Simulation summary

LiAsF<sub>6</sub> (Fm-3m), in the unit cell of LiPF<sub>6</sub> / r2SCAN meta-GGA (remark: without LO-TO splitting) / top optical phonon 753 cm-1; vs observed: unstrained LiAsF6 (R-3): highest zone-centre phonon = 712 cm⁻¹ (powder, infrared absorption)
YScAlN<sub>3</sub> (P3m1) / DFT (PBEsol) (remark: without LO-TO splitting) / top optical phonon 660 cm-1